When HfPdAu (space group P4/nmm) is calculated with r²SCAN, the volume is 17.6 Å^3/atom.

When K2CrWN4 (space group P1) is calculated with r²SCAN, the volume is 16.8 Å^3/atom.

When Ta2W3Mo2 (space group C2/m) is calculated with r²SCAN, the volume is 16.3 Å^3/atom.

We ran r²SCAN on Sr2PdZnGa2 (space group Ibam) and found that its volume is 24.4 Å^3/atom.

We ran r²SCAN on Cs3BaMg2F9 (space group P-3m1) and found that its volume is 17.4 Å^3/atom.

We ran r²SCAN on La3Pt8Al (space group R3m) and found that its volume is 19.7 Å^3/atom.

We ran r2SCAN+rVV10 on C12H18O2S (space group P-1) and found that its volume is 8.2 Å^3/atom.

We ran r²SCAN on K4(H3AsO4)(HSO4)2(SO4) (space group P-1) and found that its volume is 13.6 Å^3/atom.

We ran r²SCAN on cubic Laves phase LaNi2 and found that its volume is 16.3 Å^3/atom. Experiment gives LaNi2 (Fd-3m) a volume of 16.29 Å³/atom (diffraction).

When C2H18MnN2O12S2 (space group P-1) is calculated with r2SCAN+U+rVV10, the volume is 8.5 Å^3/atom.

When Ba8PdGa2 (space group C2/m) is calculated with r2SCAN+rVV10, the volume is 48.6 Å^3/atom.

We ran r2SCAN+rVV10 on RbCdAuSe2 (space group Cmme) and found that its volume is 28.5 Å^3/atom.

When SrHfF6 (space group Fm-3m) is calculated with r²SCAN, the volume is 21.6 Å^3/atom. Experiment gives SrHfF6 (P21/c) a volume of 15.94 Å³/atom (293 K, diffraction).

When Sc3Rh2Cu (space group P4/mmm) is calculated with r²SCAN, the volume is 16.7 Å^3/atom.

We ran r²SCAN on ScMn7Fe5 (space group Cm) and found that its volume is 13.8 Å^3/atom.

We ran r²SCAN on potassium hydroxide (space group Cmc2_1) and found that its volume is 13.6 Å^3/atom. In experiments on KOH (P21/c), the volume is 14.04 Å³/atom (diffraction).